Computed values

Calculations on Zr2AlN MAX phase(20-21) with DFT (r2SCAN) yield a surface energy of 1.86 J/m2.
Calculations on the (111) surface of Fe3PtN [Pm-3m] with DFT (r2SCAN) yield a work function of 5.30 eV.
Calculations on ScBe4C2N(11-20) [#160] with DFT (r2SCAN) yield an ionization potential of 3.95 eV.
When SmN (Fm-3m) is measured, the volume is 15.89 Å³/atom (diffraction). Calculations on SmN [Fm-3m] with DFT (r2SCAN) yield a volume of 16.2 Å³/atom.